DFT results

formula & symmetry & case & observed & method & remark & result \\
\hline
211 MAX phase V$_2$AlC & - & - & - & r2SCAN & - & DOS within ~0.4 eV of E$_F$ 0.524 states/eV per atom \\
cubic antiperovskite Na$_3$OCl & - & - & - & r2SCAN & - & reciprocal of the direction-averaged inverse hole effective mass 1.919 m_e \\
MgZnSe$_2$ & P3m1, trigonal & (11$\bar{2}$0) surface plane, film 6.1 angstroms in thickness & - & PBE0@PBE & - & IP 7.0 eV \\
antifluorite Mg$_2$Si & - & (110) surface plane, film 4.5 angstroms in thickness & - & r2SCAN & - & EA 3.0 eV \\
wurtzite-derived MgGeN$_2$ & - & neutral missing N atom (v$_{\mathrm{N}}$) (site 2 of 2), 32-atom supercell & MgGeN2 (Pna21): band gap = 4.28 eV (film, optical transmittance) & LDA & - & calculated maximum bandgap in the neighbourhood of the Fermi energy 1.552 eV; calculated HOMO-LUMO energy gap ΔE$_{HL}$ 0.142 eV \\
Bi2ZnS4 & I-42d & - & - & PBE & - & volume per atom 27 Å³ per atom \\
CoPtNiAl$_3$ & C2/m, monoclinic & (110) surface plane, film 4.9 angstroms in thickness & - & PBE & - & DOS within ~0.2 eV of E$_F$ 0.526 states/eV per atom; largest local magnetic moment (spin contribution) 0.000 μ_B \\
PdPtTe$_2$ & P$\bar{3}$m1, trigonal & (11$\bar{2}$0) surface plane, film 4.2 angstroms in thickness & - & PBEsol & - & γ$_{surf}$ 0.5 J m-2 \\
Mg$_2$PCl & P3m1, trigonal & neutral missing P atom (v$_{\mathrm{P}}$), 36-atom supercell, referenced to the pure elements & - & PBE+D3 & doubtful: it includes the strain energy of another functional's geometry & E$_{form}$ 3.7 eV \\
In$_3$P$_2$Sb & Imm2, orthorhombic & (100) surface plane, film 8.6 angstroms in thickness & - & PBEsol & - & γ$_{surf}$ 0.6 J m-2 \\
In$_3$PAs$_2$ & Imm2, orthorhombic & - & - & PET-OMat-S (machine-learned potential) & - & volume per atom 29 Å³ per atom \\
ThPt3 & P63/mmc & - & - & r2SCAN & - & unit cell dimension a 5.889 Å; unit-cell parameter c 5.018 Å; ρ$_{calc}$ 18.01 g/cm^3; mean nearest-neighbor separation 2.856 Å; mean nearest-neighbour (NN) distance of platinum for a coordination number of 12 2.982 Å \\
SiSn & R3m & neutral Si vacancy (next to 1 Si and 3 Sn), 32-atom cell & - & PW91 & - & DOS within ~0.4 eV of E$_F$ 0.208 states/eV per atom \\
natisite-type Li$_2$TiSiO$_5$ & - & Zr replacing Ti (Zr$_{\mathrm{Ti}}$), 1/4 substitution & - & MACE-MPA-0 (machine-learned potential) & - & ΔE$_{sub}$ -0.3 eV \\
rock-salt ScS & - & neutral C at an interstitial site (C$_{\mathrm{i}}$), 32-atom supercell & - & PBE & - & maximum host-atom displacement 0.919 Å \\
Zr3HfO8 & Amm2 & neutral O vacancy (site 6 of 6), 24-atom cell & - & PBE & - & maximum host-atom displacement 0.096 Å \\